- Zr₂WTiTe₈ (C2/m): LDA density of electronic states g(E) within roughly 0.4 eV on either side of the Fermi level 0.599 states/eV per atom
- (100) NaCoNi₂O₆ surface (C2/m), slab thickness = 9.3 Å: r2SCAN ionization potential 6.74 eV
- InSeO₃F (P2₁/m), O-site P (2-fold site), 1/12 substitution: r2SCAN+D3(BJ)-ATM ΔE_sub 4.80 eV
- Pt₃NiAl₅ (P3m1), Al-site Fe (site 4 of 5), 1/20 substitution: PBEsol ΔE_sub 2.16 eV
- Ag₂Cu₇ (R-3), Cu-site Pd (next to 6 Ag and 6 Cu), 1/28 substitution: r2SCAN cell parameter a 4.604 Å, lattice parameter c 19.08 Å, average bond length at the dopant site (12 nearest neighbors) 2.683 Å, per-atom volume change ΔV/V_0 0.916 %
- (11-20) NbW₄Mo surface (P3m1), slab thickness = 6.7 Å: PBEsol surface formation energy 3.45 J/m2
- Co3Zn2Ge2, (0001) film, about 13 Å thick (on the ordered crystal's own axes), with Ag for the outermost Zn: HSE06 density of electronic states g(E) within roughly 0.2 eV on either side of the Fermi level 0.428 states/eV per atom
- BaH₄O₂Br₂ (C2/c): LDA (remark: doubtful: it includes the strain energy of another functional's geometry) E_f -1.70 eV per atom; vs experimental value: formation enthalpy -1.572 eV/atom (monoclinic, 298 K)
- InAu₂Bi (Pm), neutral vacant Bi site, supercell of 24 atoms: r2SCAN average nearest-neighbor outward relaxation at the defect site 0.014 Å, maximum atomic displacement in the host lattice 0.216 Å
- (100) Sr₂Pd surface (I4/mcm), slab thickness = 11.1 Å: SCAN+rVV10 density of electronic states g(E) within roughly 0.2 eV on either side of the Fermi level 0.508 states/eV per atom
- Ca₂MgS₃ (Immm): optB88-vdW photon energy at which the absorption coefficient reaches 10 μm⁻¹ 3.672 eV, reflectance R at λ = 589 nm 18.66 %, refractive index at 589 nm 2.521, absorption index k at 589 nm 0.000, refractive index at 193 nm 2.456, absorption index k at 193 nm 1.845
- LaCuRhGe₂ (I-4m2): HSE06 (remark: doubtful: it includes the strain energy of another functional's geometry) E_f -0.77 eV per atom
- Mg₂CdZnSe₄ (P3m1): LDA calculated width of the largest electronic gap close to E_F 1.203 eV, calculated energy separation between the highest filled and lowest empty states 1.203 eV
- InAlS₂ (Ima2): PBEsol E_f -0.79 eV per atom
- CoAl₃ (P-3m1), neutral vacant Al site (12-fold site), 36-atom supercell, Al-rich conditions: PET-OMat-S (machine-learned potential) E_f 0.65 eV
- Ti₂Co₃Ni₄Al₅ (P4mm), Co-site Ir (site 2 of 3), Ir doping level: 16.7%: TASK density of electronic states g(E) within roughly 0.4 eV on either side of the Fermi level 0.581 states/eV per atom
- KCdSbCl6 (P312): r2SCAN E_f -1.41 eV per atom
- RbLiPbCl₆ (P312): r2SCAN conduction-band effective mass 1.22 mₑ
- TiVFeCo (F-43m), (110) surface, 4.1 Å film: PBEsol+SOC (remark: doubtful) density of electronic states g(E) within roughly 0.2 eV on either side of the Fermi level 1.131 states/eV per atom, maximum site-projected spin moment 0.612 Bohr magnetons, largest absolute orbital contribution to an atom's magnetic moment 0.023 Bohr magnetons
- 24R-silicon carbide: HSE12 calculated width of the largest electronic gap close to E_F 2.926 eV, calculated energy separation between the highest filled and lowest empty states 2.926 eV; vs experimental value: band gap 2.73 eV (24R, 8 K, exciton energy gap)
- Y₆ScAlN₈ (P2/m), neutral vacant Y site (site 1 of 4), 32-atom supercell, elemental reference states: r2SCAN E_f 9.28 eV
- Sc2N (P63mc), (11-20) surface, 4.8 Å film: PBEsol WF 3.00 eV
- (001) lead(II) oxide surface (P2₁2₁2₁), slab thickness = 13.0 Å: r2SCAN calculated direct band gap 2.094 eV; vs experimental value: bulk PbO (P4/nmm): smallest direct gap 2.84 eV (300 K, optical absorption)
- Mg₁₄InSn (P4/mmm), Mg-site Cd (site 2 of 5), 1/28 substitution: r2SCAN ΔE_sub -0.28 eV